First-principles data

HgP4 [P21/c] was studied in HSE06@PBE, where its calculated minimum vertical band gap equals 1.240 eV.
orthorhombic strontium dihydride (001) (10.8 Å thick layer) was studied in GGA-PBEsol, where its calculated minimum vertical band gap equals 3.030 eV.
Within HSE06@PBE, LiNbO3-type lithium metatantalate (11-20) (5.1 Å thick layer) is found to have a calculated minimum vertical band gap of 5.675 eV. Measurements on bulk LiTaO3 (R3c) find a smallest direct gap of 4.9 eV (298 K).
The (10-10) surface of wurtzite GaN [P63mc] (5.6 Å film) was studied in PBE0@PBE, where its calculated minimum vertical band gap equals 3.734 eV. Measurements on bulk GaN (P63mc) find a band gap of 3.3 eV (298 K).
Within r²SCAN, Sr₃P₄ (010) [Fdd2] (12.9 Å thick layer) is found to have a calculated minimum vertical band gap of 1.134 eV.
SnGeSe₂ [P2₁/m] was studied in PBE0@PBE, where its calculated minimum vertical band gap equals 1.893 eV.
Within HSE06@PBE, the (10-10) surface of wurtzite CdTe [P63mc] (11.9 Å film) is found to have a calculated minimum vertical band gap of 1.961 eV. As measured, CdTe (P63mc) has a band gap of 1.47 eV (film, UV-Vis absorption).
The (001) facet of aluminium tantalate (AlTaO₄) [C2/m] (12.3 Å thick layer) was studied in HSE03, where its calculated minimum vertical band gap equals 5.384 eV.
Within vdW-DF-C09, the (10-10) surface of MgSn2Br6 [P-31m] (12.2 Å film) is found to have a calculated minimum vertical band gap of 2.119 eV.
A (110)-oriented film of caesium chloride (CsCl) (~14 Å thick, outermost Cl replaced by I) was studied in r2SCAN+D4, where its calculated minimum vertical band gap equals 3.839 eV.
Within HSE06@PBE, an ultrathin sheet of In₄Se₃S [C2/m] (number of layers: 2) is found to have a calculated minimum vertical band gap of 1.875 eV.
The (100) facet of hafnium germanate (HfGeO₄) [Cmmm] (9.8 Å thick layer) was studied in GLLB-SC, where its calculated minimum vertical band gap equals 2.638 eV.
IrSbS (100) [Pmn2₁] (3.8 Å thick layer) was studied in HSE, where its calculated minimum vertical band gap equals 0.972 eV.
Within GGA-PBEsol, the (11-20) surface of Ge6SiC [P3m1] (3.8 Å film) is found to have a calculated minimum vertical band gap of 0.529 eV.
orthorhombic cesium lead tribromide (010) (9.1 Å thick layer) was studied in GGA-PBEsol, where its calculated minimum vertical band gap equals 3.172 eV.
Within PBE+D3(BJ), an ultrathin sheet of FePSe₃ [R-3] (number of layers: 2) (remark: doubtful: the gap is so narrow that the bands may be crossed or inverted) is found to have a calculated minimum vertical band gap of 0.192 eV. As measured, bulk FePSe3 (rhombohedral, R-3) has an optical gap of 1.3 eV.